How well do first-principles methods describe Co2SiO4 (Pnma)?

Curie-Weiss temperature: lab: -65 K (orthorhombic) | calculated: r2SCAN+U -34 K
Bulk modulus: lab: 147.1 GPa (298 K, isothermal); 148.2 GPa (olivine, single crystal, 298 K, adiabatic, Hill average of single-crystal constants, resonance) | calculated: PBE0 147 GPa; HSE06 146 GPa; PBEsol 148 GPa; HSEsol 159 GPa; r2SCANh 155 GPa; B3LYP 138 GPa; r2SCAN 152 GPa; r2SCAN+rVV10 157 GPa; r2SCAN+D4 154 GPa; PBE+U 129 GPa; PBEsol, Reuss's bound, as under hydrostatic pressure 142 GPa; LDA 168 GPa; r2SCAN0 158 GPa; r2SCAN+U 148 GPa
Shear modulus: lab: 62 GPa (ultrasonic resonance) | calculated: B3LYP 54.3 GPa; r2SCAN+rVV10 63.7 GPa; r2SCAN+D4 62 GPa; HSEsol 69.3 GPa; r2SCAN+U 62 GPa; PBE0 65 GPa; r2SCAN0 66.1 GPa; PBEsol 54.2 GPa; PBE+U 51.2 GPa; HSE06 64.3 GPa; LDA 56.2 GPa; r2SCANh 66.5 GPa; r2SCAN 60 GPa
Debye temperature: lab: 551 K (300 K, from elastic constants); 548 K (single crystal, from elastic constants, mean sound speed from measured single-crystal elastic constants) | calculated: r2SCAN+rVV10 554 K; PBEsol 508 K; r2SCANh 569 K; HSE06 560 K; r2SCAN+D4 547 K; PBE0 563 K; r2SCAN0 567 K; PBE+U 500 K; r2SCAN+U 551 K; LDA 515 K; B3LYP 518 K; HSEsol 579 K; r2SCAN 551 K
Mean speed of sound: lab: 4.039 km/s (measured elastic constants) | calculated: r2SCAN+U 4.07 km/s
Formation energy: lab: -1406.7 kJ/mol, or -2.0828 eV/atom (formation enthalpy, olivine, 298.15 K); -353 kcal/mol, or -2.19 eV/atom (formation enthalpy, single crystal, 298 K); -336.2 kcal/mol, or -2.083 eV/atom (formation enthalpy, 298 K); -1411 kJ/mol, or -2.089 eV/atom (formation enthalpy, orthorhombic) | calculated: MS2 -1.795 eV/atom; PBE0 -2.135 eV/atom; vdW-DF-cx -1.564 eV/atom; PBE -1.501 eV/atom; BLYP -1.623 eV/atom; r2SCAN+U -2.073 eV/atom; r2SCAN -1.929 eV/atom; LDA -1.717 eV/atom; HSE06 -2.123 eV/atom; PBEsol -1.526 eV/atom; vdW-DF3-opt2 -1.644 eV/atom; rVV10 -1.676 eV/atom; BEEF-vdW -1.569 eV/atom; LAK -2.043 eV/atom